Calculated properties

| compound | space group | system | functional | remark | bulk elastic modulus [GPa] | measured |
|---|---|---|---|---|---|---|
| PtCuO2 | P2/m | - | GGA-PBEsol | - | 166 | - |
| ordered In0.5Al0.5BSb2 | I-42m | - | MACE-MPA-0 (machine-learned potential) | doubtful: it relaxed to a cell whose proportions differ from the given one's by over 8% | 62 | - |
| KLiTlBi | R3m | - | GGA-PBEsol | - | 17 | - |
| Ag2Zn3Ga3 | R32 | - | HSE | - | 78 | - |
| LiScTiCoCu2Al3 | Pm | - | r²SCAN | - | 105 | - |
| ZrTa2W8 | C2/m | - | r²SCAN | - | 263 | - |
| ordered TaZrS3Te0.5Se0.5 | Cm | - | PET-OMAD-S (machine-learned potential) | - | 28 | - |
| ordered LaZnSi0.5Ge0.5 | P-6m2 | - | PET-OMat-S (machine-learned potential) | - | 73 | - |
| ordered Sr0.5Ca0.5B2C2 | P4/nbm | - | PET-OMAD-S (machine-learned potential) | - | 135 | - |
| Hf5Mn4Fe | P4/mmm | - | LDA | doubtful | 194 | - |
| BaCaScNbO6 | R3 | - | SevenNet-0 (machine-learned potential) | - | 132 | - |
| Ti2CoAl5 | P4/mmm | - | PET-OMat-S (machine-learned potential) | - | 117 | - |
| CuMo8 | I4/mmm | at the lattice parameters of TiMo8 | r²SCAN | - | 226 | - |
| AgHF2 (silver bifluoride) | P6_3/mmc | - | Hartree-Fock | - | 28 | - |
| Ta5MoSi2 | P-4m2 | - | PET-OMat-S (machine-learned potential) | - | 199 | - |
| BaCa2Sn4 | Immm | - | r²SCAN | - | 37 | - |
| Sc4AuAg2Cd | R-3m | - | HSE | - | 87 | - |
| A15 Zr3Sn | - | - | HSE | - | 108 | - |
| FeCo3Ni3 | R3m | - | EAM (force field) | - | 169 | - |
| Y2IrCu3 | R-3m | - | PET-OMat-S (machine-learned potential) | - | 110 | - |
| CaNiF6 | R-3 | - | HSE | - | 19 | - |
| Mg4Au3In | R-3m | - | PET-OMAD-S (machine-learned potential) | - | 73 | - |
| HfSe2 | Pnma | - | optPBE-vdW | - | 78 | - |
| Cs2SnCl3Br | I4mm | - | GGA-PBEsol | - | 18 | - |
| ordered Cu2Mg0.5Hg0.5SnSe2Te2 | Amm2 | - | PET-OMat-S (machine-learned potential) | - | 47 | - |
| CaLaSe2 | P4/mmm | - | PET-MAD-S 1.6 (machine-learned potential) | - | 65 | - |
| WC-type molybdenum monocarbide | - | - | r²SCAN | - | 363 | - |
| Ca4BiTe2Br | Cccm | - | PET-OMat-S+D3(BJ) (machine-learned potential) | - | 38 | - |
| CoFeAs | P4/nmm | - | PET-OMat-S (machine-learned potential) | - | 129 | - |
| K2InH5 | P4/mmm | - | GGA-PBEsol | - | 18 | - |
| CsCl-type neptunium arsenide | - | - | GGA-PBEsol | - | 109 | NpAs (Fm-3m): bulk modulus = 70 GPa (high-pressure X-ray diffraction) |
| YLuTi2O7 | C2 | - | MACE-MPA-0 (machine-learned potential) | - | 123 | - |